DFT results

[DFT (r2SCAN)] Sr2AuHg3 (space group Imm2), on the lattice of Sr2AuZn3: theoretical band gap = 0.00 eV
[DFT-PBEsol] Sc2Hf2CoIrCu2 (space group P-4m2), biaxial ε_∥ = +3%, (100) plane: volume per atom = 16.5 Å3/atom
[DFT-PBEsol] Sr2Ir (space group C2/m): polycrystalline shear wave velocity = 1.496 km/s, Θ_D (elastic) = 159.4 K
[DFT-PBEsol] Rh5Ni2 (space group I4/mmm), external pressure of 8 GPa: lattice parameter along the a axis = 2.636 Å, unit-cell parameter c = 24.78 Å, mass density = 12.19 g cm⁻³, average nearest-neighbour interatomic distance = 2.533 Å, shortest Rh–neighbor distance in the first coordination shell = 2.515 Å, largest Rh–ligand distance in the first coordination shell = 2.652 Å
[DFT (r2SCAN)] Al3Te2 (space group R-3m): bulk modulus K = 51 GPa
[SCAN+rVV10] B6As5Sb (space group Cm), biaxial ε_∥ = +1%, (001) plane: directional harmonic mean hole mass ⟨1/m_h*⟩⁻¹ = 0.230 mₑ
[DFT (r2SCAN)] Ba2In2O5 (space group Ima2), +1% biaxial strain in the (001) plane: theoretical direct gap E_g,dir = 1.325 eV [expt.: Ba2In2O5 (Ima2): optical gap 2.94 eV (at an unstated temperature, by diffuse reflectance spectroscopy, on a polycrystal)]
[DFT-PBEsol] In4N2AsSb (space group P-4m2): density of electronic states g(E) within roughly 0.2 eV on either side of the Fermi level = 0.262 states/eV per atom
[hybrid DFT (HSE06)] BaBiN3 (space group Pm-3m), lattice fixed to that of BaBiO3: theoretical band gap = 0.00 eV
[HSE06+D3(BJ)] C6H14P4O4Te2 (space group P-1): theoretical direct gap E_g,dir = 1.183 eV, directional harmonic mean hole mass ⟨1/m_h*⟩⁻¹ = 1.716 mₑ
[MACE-MPA-0 (machine-learned potential)] In3Y4Fe2 (space group P2/m): bulk modulus K = 57 GPa
[DFT (LDA)] C6H12Cl2HgN4O3 (space group P-1) (remark: doubtful: it includes the strain energy of another functional's geometry): formation enthalpy = -0.60 eV atom⁻¹